| Compound | Symmetry | Functional | Result | lab value |
|---|---|---|---|---|
| CSi3O8 | No. 156 | DFT (r2SCAN) | energy of formation -2.4 eV per atom | - |
| RuRhAl | No. 156 | MACE-MPA-0 (machine-learned potential) | shear modulus (Hill average) 102.2 GPa; Young's modulus (Hill average) 267.3 GPa; elastic constant C11 379.3 GPa; elastic constant C12 142.6 GPa; elastic constant C13 151.1 GPa; elastic constant C33 446.2 GPa | - |
| Cd5SeTe4 | I-4 | DFT-PBE | calculated smallest direct gap 0.576 eV | Cd5SeTe4 (alloy, F-43m): band gap = 1.43 eV (photoluminescence) |
| HfZr3CN3 | Amm2 | PET-OMat-S (machine-learned potential) | energy of formation -1.6 eV per atom | - |